First-principles data

Within r2SCAN+rVV10, tetragonal BaBe2N2 in I4/mcm is found to have a modulus of rigidity (G) of 65 GPa and a Young's modulus of 162 GPa.

monoclinic Ga2MgN4Sn in Pc was studied in DFT (r2SCAN), where its modulus of rigidity (G) equals 86 GPa and its Young's modulus equals 220 GPa.

monoclinic Cd3CsLiO4 in Cm was studied in DFT (r2SCAN), where its modulus of rigidity (G) equals 28 GPa and its Young's modulus equals 74 GPa.

hexagonal KPZn in P63/mmc was studied in DFT (r2SCAN), where its modulus of rigidity (G) equals 30 GPa and its Young's modulus equals 73 GPa.

Within DFT (r2SCAN), hexagonal BNi3YZn in P6/mmm is found to have a modulus of rigidity (G) of 73 GPa and a Young's modulus of 189 GPa.

Within r2SCAN+rVV10, tetragonal In2SiTe in I-42d is found to have a modulus of rigidity (G) of 22 GPa and a Young's modulus of 58 GPa.

Within DFT (r2SCAN), hexagonal Co3Mn2Si in P63/mmc is found to have a modulus of rigidity (G) of 85 GPa and a Young's modulus of 217 GPa.

LuMnO3 in Pnma was studied in r2SCAN+U, where its modulus of rigidity (G) equals 77 GPa and its Young's modulus equals 203 GPa.

Within r2SCAN+U, monoclinic CuO in C2/c is found to have a modulus of rigidity (G) of 29 GPa and a Young's modulus of 80 GPa. Measurements on it find a shear modulus of 47 GPa (polycrystal, measured elastic data extrapolated to full density) and a Young's modulus of 125 GPa (polycrystal, measured elastic data extrapolated to full density).

tetragonal Cu8Rh in I4/mmm was studied in DFT (PBEsol), where its modulus of rigidity (G) equals 59 GPa and its Young's modulus equals 159 GPa.

V3MoO6 in R-3 was studied in r2SCAN+U, where its modulus of rigidity (G) equals 81 GPa and its Young's modulus equals 216 GPa.

Within DFT (r2SCAN), LaThN2 in R-3m is found to have a modulus of rigidity (G) of 80 GPa and a Young's modulus of 204 GPa.